Computed values

| crystal | space group | case | method | remark | volume [Å³ per atom] | observed |
|---|---|---|---|---|---|---|
| P1 W1 | I4_1/amd, no. 141 | - | r2SCAN | - | 14.9 | P1 W1 (Pnma): volume 14.39 Å³/atom (diffraction) |
| C1 Na1 O5 Pu1 | P6_3/mmc, no. 194 | - | MACE-MPA-0 (machine-learned potential) | - | 14.3 | - |
| Mn2CoGe | P4/mmm | -1.5% biaxial strain in the (001) plane | HSE06 | doubtful: it relaxed to a cell whose proportions differ from the given one's by over 8% | 14.6 | - |
| Co16 Fe1 Mo1 | C2/m, no. 12 | - | r2SCAN | - | 11.1 | - |
| UV2 | Fd-3m | +4.5% uniaxial strain along [001] | r2SCAN | - | 16.3 | - |
| B1 Pd1 Pt1 | Fdd2, no. 43 | - | r2SCAN | - | 12.9 | - |
| Nb1 S1 Te3 Zr1 | P3m1, no. 156 | - | rVV10 | - | 27.3 | - |
| PbSb2O6 | P-31m | +1.5% uniaxial strain along [1-100] | SevenNet-l3i5 (machine-learned potential) | - | 15.3 | unstrained PbSb2O6 (P-31m): volume 14.49 Å³/atom (diffraction) |
| PtPd3Ge4 | Pm | - | SevenNet-l3i5 (machine-learned potential) | - | 16.8 | - |
| Ti2NbCo6Ni3 | R3m | -1% biaxial strain in the (11-20) plane | r2SCAN | - | 11.3 | - |
| La1 Mg5 | P4/mmm, no. 123 | - | PBEsol | - | 24.7 | - |
| ordered Hf0.5Ti0.5Au | C2/m, no. 12 | uniaxial strain ∥ [100]: +1.2% | PBEsol | - | 17.8 | - |
| C18H10Cl2N2 | P2_1/c, no. 14 | - | rVV10 | - | 10.1 | volume 10.05 Å³/atom (113 K, diffraction) |
| ordered Al0.25In0.125Ga0.625As0.875Sb0.125 | Pm, no. 6 | - | vdW-DF3-opt2 | - | 24.7 | - |
| BaTi4O9 | Pmmn | - | rigid-ion Morse (force field) | - | 12.8 | - |
| In6GaP4As3 | R3m | - | r2SCAN | - | 26.1 | - |